{"formula": "orthorhombic Na2Al2Si3O10·2H2O", "sg": "Fdd2, orthorhombic", "xc": "r²SCAN", "elastic constant (C44) [GPa]": 28.4, "elastic constant (C55) [GPa]": 27.6, "elastic constant (C66) [GPa]": 53.0}
{"formula": "half-Heusler RuZrTe", "xc": "HSE", "electronic permittivity": 14.5, "refractive index": 3.80, "birefringence": 0.000, "reflectance below the gap": 0.341, "electronic polarisability [Å³ per formula unit]": 12.2}
{"formula": "tetragonal Zr3SiO8", "sg": "I-42m, tetragonal", "xc": "r²SCAN", "vibrational free energy (50 K) [meV/atom]": 79, "vibrational free energy (100 K) [meV/atom]": 78, "vibrational free energy (200 K) [meV/atom]": 71, "vibrational free energy (298 K) [meV/atom]": 58, "vibrational free energy (600 K) [meV/atom]": -16, "vibrational free energy (1000 K) [meV/atom]": -167}
{"formula": "monoclinic La2GeS5", "sg": "P2_1/c, monoclinic", "measured": "volume 23.47 Å³/atom (diffraction)", "xc": "r²SCAN", "volume [Å³ per atom]": 24.0}